Simulation summary

Crystal; Symmetry; System; Theory; Remark; Result; measured
La2O2Te; I4/mmm; -; BLYP; -; "lattice constant a 4.199 Å; lattice constant c 13.503 Å"; a = 4.123, c = 13.096 Å (X-ray diffraction)
ZrIr intermetallic; Pm-3m; -; optB86b-vdW; -; volume 17.7 Å³/atom; volume = 18.26 Å³/atom (diffraction)
half-Heusler HfPtSn; -; -; RPBE; -; lattice constant a 6.428 Å; a = 6.31 Å (diffraction)
Zn2PN3; Cmc21; on the r2SCAN structure; B3LYP; -; calculated band gap 4.61 eV; band gap = 4.2 eV (powder, N K-edge X-ray emission and absorption spectroscopy)
GdIn3 intermetallic; Pm-3m; -; LAK; -; lattice constant a 4.737 Å; a = 4.607 Å (single crystal, 295 K, X-ray diffraction)
zincochromite (zinc chromite); -; -; RPBE; of the electrons alone, at long wavelengths; "refractive index 2.42; birefringence 0.000"; -
AlB2-type magnesium diboride; -; -; DFT-r2SCAN; -; cohesive energy 4.88 eV per atom; cohesive energy = 323.3 kcal/mol, or 4.673 eV per atom (derived from the formation enthalpy)
alpha-copper(I) azide; -; -; BLYP; -; formation energy 0.60 eV/atom; formation enthalpy = 66.7 kcal/mol (298 K, azide)
niobium iron antimonide half-Heusler; -; based on the r2SCAN crystal structure; RPA; -; bulk modulus 167 GPa; -
dwornikite (NiSO4·H2O); -; -; DFT-PBEsol; -; formation energy -1.21 eV/atom; -
calcium iron antimonide (CaFe4Sb12); Im-3; -; DFT-PBE; -; formation energy -0.15 eV/atom; -
rubidium lead bromide (RbPb2Br5); I4/mcm; r2SCAN+rVV10 optimized structure; G0W0@r²SCAN, plus r²SCAN's shift by spin-orbit coupling; -; calculated band gap 4.13 eV; optical gap = 3.51 eV (tetragonal layered, powder, optical absorption spectroscopy)
MgGa2S4 (magnesium thiogallate); C2/c; -; DFT-r2SCAN; -; calculated least direct gap 2.65 eV; -
B19 MoPt; -; -; rev-vdW-DF2; -; formation energy -0.34 eV/atom; -
yellow-phase cesium tin triiodide; -; -; PBE0; -; volume 46.2 Å³/atom; volume = 43.59 Å³/atom (300 K, diffraction)
CaPtO3; Cmcm; -; r²SCAN+rVV10; -; formation energy -1.85 eV/atom; -
Tl3VS4 (thallium vanadium sulfide); I-43m; -; HSEsol; -; formation energy -0.64 eV/atom; -
tetragonal Mn2Sb; P4/nmm; -; DFT-PBEsol; -; "lattice constant a 3.856 Å; lattice constant c 6.196 Å"; a = 4.09, c = 6.57 Å (C38 type)
SbSeI (antimony selenoiodide); Pnma; -; DFT-HSE06; -; calculated band gap 2.07 eV; band gap = 1.66 eV
perovskite holmium cobaltite; -; -; AM05; -; volume 10.0 Å³/atom; volume = 10.27 Å³/atom (diffraction)
Tl2Te (dithallium telluride); C2/c; -; LAK; -; "lattice constant a 16.853 Å; lattice constant b 9.484 Å; lattice constant c 33.255 Å; cell angle β 98.74 degrees"; -
MoF5; C2/m; -; B3LYP; it relaxed far from the starting structure; "lattice constant a 11.383 Å; lattice constant b 15.086 Å; lattice constant c 8.874 Å; cell angle β 85.51 degrees"; a = 9.472, b = 14.12, c = 5.086 Å (single crystal, 100 K, single-crystal XRD, on the paper's own axes)
cubic lanthanum dihydride; -; -; HSE06+D3; -; magnetic moment 0.00 μB/atom; -
WCl4; C2/m; -; SCAN; -; spin moment of W 0.00 μB; -
CrB-type PrNi; -; -; BEEF-vdW; -; formation energy -0.33 eV/atom; formation enthalpy = -56.19 kJ/mol (powder, high-temperature direct synthesis calorimetry)
Cs2NaBiCl6 (cesium sodium bismuth chloride); Fm-3m; r2SCAN+rVV10 optimized structure; evGW0; -; calculated least direct gap 6.63 eV; -
LuMnO3; P63cm; -; AM05; -; magnetic moment 0.27 μB/atom; -
Cs2Hg3I8; Cm; -; DFT-PBEsol; -; formation energy -0.70 eV/atom; -
RbBi2 intermetallic; Fd-3m; -; rev-vdW-DF2; -; lattice constant a 9.575 Å; a = 9.609 Å (C15)
LaIn3 intermetallic; Pm-3m; -; DFT-HSE06; -; formation energy -0.58 eV/atom; formation enthalpy = -209 kJ/mol (AuCu3 type, 298 K, calorimetry)
ZrO2; P42/nmc; -; B3LYP; -; formation energy -3.73 eV/atom; ZrO2 (α, monoclinic, P21/c): formation enthalpy = -263.04 kcal/mol (single crystal, 298.15 K)
fluorite-type strontium chloride; -; -; PBE0; of the electrons alone, at long wavelengths; "refractive index 1.64; birefringence 0.000"; refractive index = 1.65 (at 589 nm)